Computed values

Formula; Space group; observed; Theory; Computed band gap [eV]
Ga2ZnGeN4; Pmn2_1, No. 31; Ga2ZnGeN4 (alloy, P63mc): band gap = 3.02 eV; DD-r2SCANH with spin-orbit coupling; 3.69
Sc2Mn6S9; P-31m, No. 162; -; HSE06 hybrid DFT; 2.33
SbAsSe3; P21/c; -; HSE06 hybrid DFT; 1.71
Bi2LaTe4I; P6_3mc, No. 186; -; HSE06 hybrid DFT; 1.37
Mg4B6O12S; I-43m, No. 217; -; HSE06 hybrid DFT; 7.31
AlBe2PN4; Pc, No. 7; -; HSE06 hybrid DFT; 6.57
Sn5Cs2Si3B16N16F24; P1, No. 1; -; HSE06 hybrid DFT; 5.24
MnLa2PbS5; I4/mcm, No. 140; -; r2SCAN meta-GGA; 1.43
Ga2InCa2GeSi2O12F; P2_1/m, No. 11; -; G0W0 with spin-orbit coupling; 5.27
ZrScLi2Sb8O15N; C2, No. 5; -; HSE06 hybrid DFT; 2.95
Sn2ZnCdGeTe5; R3m, No. 160; -; r2SCAN meta-GGA; 0.84
Au2YO4; I4_1/a, No. 88; -; GGA-PBEsol; 0.00
alpha-PbO2; Pbcn; PbO2 (β, P42/mnm): optical gap = 1.7 eV; HSE06 hybrid DFT; 0.29
SbSiSe3; P-31m, No. 162; -; HSE06+D3; 0.66
InPt3Fe9LaSrSb36; P3, No. 143; -; r2SCAN meta-GGA; 0.59
NaBiTeSe; R-3m; -; r2SCAN+rVV10; 1.52